{"formula": "SrBeNCl", "sg": "Cmce", "xc": "r²SCAN", "volume [A^3/atom]": 16}
{"formula": "CsMn₄Cl₉", "sg": "I4₁/a", "xc": "r2SCAN+U+rVV10", "volume [A^3/atom]": 25}
{"formula": "Ni₈VS₈", "sg": "Fm3̄m", "xc": "r²SCAN", "volume [A^3/atom]": 15}
{"formula": "MnF3", "sg": "C2/c", "experiment": "volume = 12.55 Å³/atom (diffraction)", "xc": "r2SCAN+U", "volume [A^3/atom]": 13}
{"formula": "AgMn(SeO3)2", "sg": "P-1", "xc": "r²SCAN", "volume [A^3/atom]": 13}
{"formula": "Li₃AlS₃", "sg": "P2₁", "xc": "r2SCAN+rVV10", "volume [A^3/atom]": 18}
{"formula": "TmNi₂Sn", "sg": "P6₃/mmc", "xc": "r²SCAN", "volume [A^3/atom]": 17}
{"formula": "Ba3ZrTe5", "sg": "P63/mcm", "xc": "GGA-PBE", "volume [A^3/atom]": 35}
{"formula": "Sr₄Co₃IrO₁₂", "sg": "P1", "xc": "r2SCAN+U", "volume [A^3/atom]": 12}
{"formula": "Mg₂NiIrO₆", "sg": "R3", "xc": "r2SCAN+U", "volume [A^3/atom]": 10}
{"formula": "Pd₂PtS₆", "sg": "P2₁/c", "case": "spin-paired calculation", "xc": "r2SCAN+rVV10", "volume [A^3/atom]": 19}
{"formula": "BaBe2(BO3)(PO4)", "sg": "Pc", "case": "no spin", "xc": "r²SCAN", "volume [A^3/atom]": 11}